Computed values

S2SeSn2Te in P3m1, +1% [1-100] uniaxial strain, lateral dimensions fixed
functional: HSE06+D3(BJ)
calculated band gap: 0.00 eV

potassium copper oxide (KCuO) in I4/mmm
functional: HSE06 hybrid DFT
calculated band gap: 2.83 eV

molybdenum bromide (MoBr6) in P-31m, P = 1.5 GPa
functional: HSE06+D3(BJ)
calculated band gap: 0.56 eV

intermetallic AgCuAl2 in I-4m2, using the AgCuZn2 cell parameters
functional: HSE06 hybrid DFT
calculated band gap: 0.00 eV

stannite-type Cu2SiTe4Zn, P = 1.5 GPa
functional: evGW0@r2SCAN
calculated band gap: 0.91 eV
lab value: Cu2SiTe4Zn (tetragonal, I-42m) at ambient pressure: band gap = 1.47 eV

AsHf2SiTe2 in P-4m2
functional: HSE12s
calculated band gap: 0.00 eV

intermetallic Mg3Mn2FePt6 in Cmmm
functional: HSE06 hybrid DFT
remark: not the ground state
calculated band gap: 0.00 eV

zinc cadmium oxide (ZnCdO2) in I-42d, P = 12 GPa
functional: DD-r2SCANH
calculated band gap: 1.94 eV

Al4AsP2Sb in P-42m
functional: DFT-LDA
calculated band gap: 0.47 eV

LiBeBi in P63mc
functional: DFT (PBEsol)
calculated band gap: 0.62 eV

double perovskite AlO6Sr2Ta in Fm-3m
functional: B3LYP
calculated band gap: 5.49 eV

calcium iron oxide (CaFeO3) in Pm-3m, using the BaFeO3 cell parameters
functional: HSE06 hybrid DFT
calculated band gap: 0.00 eV

I3PZn3 in Pm
functional: HSE06 hybrid DFT
calculated band gap: 3.02 eV

NaScSe2 in P-3m1
functional: DFT (PBEsol)
calculated band gap: 1.12 eV

zircon-type O4ScV in I41/amd
functional: DD-r2SCANH
calculated band gap: 4.69 eV
lab value: optical gap = 3.49 eV (77 K, lowest band of the luminescence excitation spectrum)

intermetallic TaMo3 in Fm-3m
functional: HSE06 hybrid DFT
calculated band gap: 0.00 eV

MgSSe2Zn2 in Cmc21
functional: DD-r2SCANH
calculated band gap: 3.75 eV

chalcopyrite MgN2Si
functional: LMBJ
calculated band gap: 5.22 eV
lab value: MgN2Si (Pna21): band gap = 5.6 eV (X-ray emission and absorption)

BaCaSe2 in P63/mmc, on the lattice of BaCaS2
functional: HSE06 hybrid DFT
calculated band gap: 2.35 eV

cadmium lead sulfide (CdPb2S3) in Immm, +1.6% (001) biaxial strain
functional: GW (G₀W₀@r2SCAN)
calculated band gap: 1.31 eV

tungsten zinc oxide (W2ZnO4) in Fd-3m
functional: r2SCAN meta-GGA
calculated band gap: 0.00 eV

AuK5O2Te in P4/mmm
functional: PBEsol+D3
calculated band gap: 1.41 eV

COSe in R3m
functional: DSH
calculated band gap: 7.44 eV

Hf2ReS4Se4Ta in C2/m
functional: HSE06+D3(BJ)
calculated band gap: 0.00 eV

intermetallic Ta2MnVPt4 in Cmmm
functional: HISS
calculated band gap: 0.00 eV

cesium iridium sulfide (CsIrS2) in P63/mmc
functional: HSE06 hybrid DFT
calculated band gap: 2.25 eV

intermetallic YCu3Al2 in Cmmm
functional: r2SCAN meta-GGA
calculated band gap: 0.00 eV

OSc3Si in P4/mbm
functional: HSE06 hybrid DFT
calculated band gap: 0.00 eV

tin zinc selenide (SnZn4Se5) in Imm2, +1% (001) biaxial strain
functional: DFT (PBEsol)
calculated band gap: 0.76 eV

Hf5Ga2C3 in R-3m
functional: r2SCAN meta-GGA
calculated band gap: 0.00 eV

barium tin nitride (BaSnN2) in I-42d
functional: HSE06 hybrid DFT
calculated band gap: 2.59 eV

intermetallic La2AlGa in Pm
functional: r2SCAN meta-GGA
calculated band gap: 0.00 eV